Computed values

compound	symmetry	system	functional	remark	computed E_gap [eV]	lab value
Fe3RuP4	C2	-	GGA-PBEsol	-	0.0	-
AgOF	C2/m	(010) surface, 9.6 Å film	HSE	-	0.7	-
Rh2Al2Si	P-3m1	-	r²SCAN	-	0.0	-
hexagonal Sc2Fe3Al	P63/mmc	(10-10)-oriented surface, t_film = 12.9 Å	HSE	-	0.0	-
monoclinic BeTlCl3	C2/m	(110)-oriented surface, t_film = 13.5 Å	HSE	-	5.5	-
orthorhombic Cu2GeS3 (copper germanium sulfide)	Fdd2	-	mBEEF	-	0.3	Cu2GeS3 (Cc): band gap = 1.65 eV (powder, 295 K, quantum-efficiency edge)
Pb3SeTe2	C2/c	(010) surface, 20.2 Å film	r²SCAN	-	0.8	-
monoclinic Sr2Pd6Ga	C2/m	-	DFT-LDA	-	0.0	-
tetragonal KRh2P2	I4/mmm	-	DFT-LDA	-	0.0	-
Hf2Pt2S3Se5	Cm	-	r²SCAN+D3(BJ)	-	0.7	-
cubic BaNbO3	-	-	HSE	-	0.0	-
trigonal YZr3C2S2	P3m1	(11-20)-oriented surface, t_film = 5.2 Å	HSE	-	0.0	-
monoclinic MnBiS2Br	C2/m	(100)-oriented surface, t_film = 12.5 Å	r²SCAN	not the ground state	0.5	-
tetragonal Ca2Mg3Y	P4/mmm	(110)-oriented surface, t_film = 10.8 Å	HSE	-	0.0	-
CaYZn4	Immm	(100) surface, 4.4 Å film	EV93	-	0.0	-
monoclinic FeAsTe	P21/c	(001)-oriented surface, t_film = 11.2 Å	GGA-PBEsol	-	0.0	-